Simulation summary

Formula	Symmetry	Case	Method	Remark	Result	expt.
Hf2TiN3	P63mc	-	DFT-r2SCAN	-	bulk modulus K 276 GPa	-
Y-Sc-Ni compound Y2ScNi	Pnma	-	DFT-r2SCAN	-	shear modulus G 20 GPa; tensile modulus 55 GPa	-
Bi2O2Se	I4/mmm	-	DFT-r2SCAN	-	ΔH_f -1.05 eV/atom	formation enthalpy -437.7 kJ/mol (298 K, temperature dependence of measured decomposition pressure)
moganite (SiO2)	C2/c	Sb on Si's site	the study of a defect (r2SCAN, along one configuration coordinate)	-	FWHM of the defect emission band at room temperature 0.93 eV; total Huang-Rhys (HR) factor of the defect centre 17.3	-
erbium niobium nitride (ErNbN2)	R-3m	-	DFT-r2SCAN	-	bulk modulus K 253 GPa	-
manganese iron silicide (Mn2FeSi)	F-43m	(100) surface	DFT-PBEsol	-	surface energy per unit area 3.22 J m⁻²	-
trigonal Mg3Bi2	-	-	DFT-r2SCAN	-	bulk modulus K 41 GPa	bulk modulus 37 GPa (trigonal CaAl2Si2-type, 300 K, equation of state fit to powder XRD)
silver zinc gallium telluride (AgZnGaTe3)	C222	(201) surface	r2SCAN+rVV10	-	surface energy per unit area 0.46 J m⁻²	-
Cu2BeGeSe4	I-4	neutral selenium vacancy (VSe), Se-rich	DFT-r2SCAN	-	E_f 2.28 eV	-
Ru-In compound RuIn2	P4/mmm	-	DFT-r2SCAN	-	computed band gap E_g 0.00 eV	-
hafnium germanide (HfGe)	Pnma	-	DFT-r2SCAN	-	magnetization M 0.00 μB per atom	-
Ta-Re-Au compound Ta6ReAu	Pm-3	(312) surface	r2SCAN+rVV10	-	work function φ 4.15 eV	-
2H-WS2	P63/mmc	-	r2SCAN+D4	-	shear modulus G 41 GPa; tensile modulus 100 GPa	WS2 (P63/mmc): Young's modulus 302.4 GPa (monolayer)
erbium nickel germanide (ErNi2Ge2)	I4/mmm	-	DFT-r2SCAN	-	shear modulus G 53 GPa; tensile modulus 141 GPa	-
(100) U2C2Se surface	C2/c	-	r2SCAN+rVV10	-	work function φ 4.86 eV	-
magnesium zinc oxide (Mg3ZnO4)	Cm	-	DFT-r2SCAN	-	electronic dielectric permittivity ε_el (r2SCAN meta-GGA) 3.09	-
Sm-Cu-Cd compound SmCuCd	P-62m	-	DFT-HSE06	4f levels left out	computed band gap E_g 0.00 eV	-
hafnium nitride (Hf2N)	P42/mnm	Nb as a dilute alloying solute	DFT-r2SCAN	-	enthalpy of solution of Nb substituting for Hf 0.39 eV; solution energy of Nb on the Hf site at saturation 0.39 eV; change in supercell volume on replacing one hafnium atom with niobium -2.8 Å^3	-
Ba-Ir compound Ba5Ir2	C2/c	-	DFT-r2SCAN	-	shear modulus G 9 GPa; tensile modulus 23 GPa	-
Ge2Sb2Se5	P21/m	-	r2SCAN+rVV10	-	bulk modulus K 32 GPa	-
BaSrGdNbO6	P21	-	DFT-HSE06	-	computed band gap E_g 4.63 eV	-
HoTeI	Pmmn	-	r2SCAN+D4	-	bulk modulus K 19 GPa	-
FeB-type HfB	Pnma	(210) surface	DFT-r2SCAN	-	surface energy per unit area 2.64 J m⁻²	-
Cs8Cu16V7WSe32	P1	-	r2SCAN+rVV10	the magnetic order is undecided	magnetization M 0.02 μB per atom	-
barium molybdenum oxide (Ba2MoO4)	I4/mmm	-	DFT-HSE06	-	ΔH_f -2.49 eV/atom	-
Sc3GeC	Pm-3m	-	DFT-r2SCAN	-	average volume per atom 17.4 A^3/atom	-
Na2Al2O(BO3)2	P-31c	-	DFT-r2SCAN	-	magnetization M 0.00 μB per atom	-
BiInO2	P63/mmc	-	DFT-r2SCAN	-	lowest E_f (antisite pair) 1.56 eV	-
magnesium palladium hydride (MgPd8H6)	P-1	-	DFT-r2SCAN	-	magnetization M 0.00 μB per atom	-
nickel gallium silicide (Ni4Ga3Si)	R3	(10-11) surface	DFT-r2SCAN	on the second side of (10−11), with the saddle 0.11 eV below the gas	r2SCAN activation energy for H2 dissociation from the gas phase 0 eV	-
Fe4Al3Si	I4/mmm	-	DFT-r2SCAN	-	ΔH_f -0.19 eV/atom	-
thulium platinum silicide (TmPt2Si)	Pnma	(301) surface	DFT-r2SCAN	-	work function φ 4.27 eV	-